Mn$_{2}$Fe$_{2}$Co$_{10}$NiPd (space group I4/mmm, no. 139) by GGA-PBE → density of states within about 0.4 eV of the Fermi level 1.293 states/eV per atom, spin polarisation near the Fermi level -10.65 %, largest spin moment on one atom 2.800 μB
Ga2AlN3 (space group P3m1), -1.5% uniaxial strain along [11-20] by LDA → lattice constant a 3.130 Å, lattice constant c 7.677 Å, density 5.369 g/cm³, mean distance to the nearest neighbour 1.899 Å, shortest distance from Al to its first shell of neighbours 1.876 Å, longest distance from Al to its first shell of neighbours 1.900 Å
TiHfCN (space group Cm) by rev-vdW-DF2 → density of states within about 0.2 eV of the Fermi level 0.317 states/eV per atom
LiAgSe (space group P4/nmm), +2% biaxial strain in the (001) plane by GGA-PBEsol → lattice constant a 4.062 Å, lattice constant c 6.409 Å, density 6.085 g/cm³, mean distance to the nearest neighbour 2.595 Å, shortest distance from Ag to its first shell of neighbours 2.664 Å, longest distance from Ag to its first shell of neighbours 2.985 Å
α-Si3N4 (space group P31c), -0.75% biaxial strain in the (0001) plane by GFN1-xTB (tight binding) → energy relative to the unstrained cell 1.424 meV/atom, mean in-plane stress, positive in tension -2.639 GPa
tantala (Ta$_{2}$O$_{5}$) (space group Cm, no. 8), +3% shear strain between [100] and [010] by r²SCAN (remark: doubtful) → hole mass (harmonic mean over directions) 2.278 m_e
CdZnSnO$_{4}$ (space group Pmc2$_{1}$, no. 26), at 8 GPa by MACE-MPA-0+D3(BJ) (machine-learned potential) → volume 11.4 Å³ per atom
TaNbP2 (space group Imm2), +1% biaxial strain in the (001) plane by GGA-PBEsol (remark: without LO-TO splitting) → top optical phonon 398 cm⁻¹
C15 ZrV$_{2}$ by RPBE → volume 17.0 Å³ per atom [experiment: volume = 17.15 Å³/atom (diffraction)]
SrRuO3 (space group I4/mcm) by PW91 → density of states within about 0.2 eV of the Fermi level 0.446 states/eV per atom, spin polarisation near the Fermi level -29.53 %, largest spin moment on one atom 1.198 μB [experiment: SrRuO3 (Pnma): ordered moment = 1.4 μB (for Ru, neutron powder diffraction)]
AlB5Sb6 (space group P-62m) by PBEsol+D3(BJ) → density of states within about 0.4 eV of the Fermi level 0.133 states/eV per atom
ordered W$_{0.5}$Mo$_{0.5}$Te$_{2}$, two-dimensional crystal, +2.4% biaxial strain in its plane by Stillinger-Weber (force field) → energy relative to the unstrained cell 13.28 meV/atom, mean in-plane stress, positive in tension 2.291 N/m
CSi$_{11}$ (space group C2, no. 5) by r2SCAN+rVV10 → energy of formation 0.07 eV per atom
Ta2W2GeSi7 (space group Imm2) by r2SCAN+rVV10 → calculated band gap 0.00 eV
CoNiO$_{3}$ (space group R$\bar{3}$, no. 148), -4.5% biaxial strain in the (0001) plane, other dimensions held by LDA → density of states within about 0.2 eV of the Fermi level 0.769 states/eV per atom, largest spin moment on one atom 0.000 μB
BaCaMg4As4 (space group P2/m) by GGA-PBEsol → hole mass (harmonic mean over directions) 0.252 m_e, shear modulus (Hill average) 35.10 GPa, Young's modulus (Hill average) 85.51 GPa, Poisson's ratio (Hill average) 0.218, longitudinal speed of sound in a polycrystal 5.034 km/s
wurtzite aluminum antimonide (space group P6$_{3}$mc, no. 186) by PET-OMat-S (machine-learned potential) → shear modulus (Hill average) 28.14 GPa, Young's modulus (Hill average) 70.38 GPa, energy relative to the zinc blende structure 3.63 meV/atom [experiment: AlSb (F-43m): shear modulus = 33 GPa (polycrystal, 298 K), Young's modulus = 83 GPa (polycrystal, 298 K)]
ordered Cd$_{0.25}$Zn$_{0.75}$O (space group Pm, no. 6) by PBE+D3 → calculated band gap 0.36 eV [experiment: Cd0.25Zn0.75O (alloy, P63mc): band gap = 2.46 eV (film, near-band-edge luminescence)]
IrRhCo$_{2}$ (space group Cm, no. 8), +2% uniaxial strain along [010] by TPSS → density of states within about 0.2 eV of the Fermi level 1.421 states/eV per atom, mean Fermi velocity 2.975 10⁵ m/s, spin polarisation near the Fermi level -7.47 %, largest spin moment on one atom 1.411 μB
Y3Sc4AlN8 (space group Pmmm) by PET-OMat-S (machine-learned potential) → energy of formation -1.69 eV per atom
InGaAl4P6 (space group C222, #21), -0.75% uniaxial strain along [010] by GGA-PBEsol (remark: doubtful) → mean electron mass 0.35 electron masses
ZrCr$_{6}$GaSn$_{5}$ (space group P$\bar{6}$m2, no. 187) by GGA-PBE → volume 16.7 Å³ per atom
Na$_{2}$TaNbO$_{6}$ (space group P4/m, no. 83) by GGA-PBE → energy of formation -2.57 eV per atom
21R-silicon carbide, +4.5% uniaxial strain along [0001] by GGA-PBEsol → hole mass (harmonic mean over directions) 0.674 m_e, energy relative to the unstrained cell 32.73 meV/atom, uniaxial stress, positive in tension 21.93 GPa [experiment: SiC (6H, P63mc): hole mass = 1 m_e (p-type, Hall measurements)]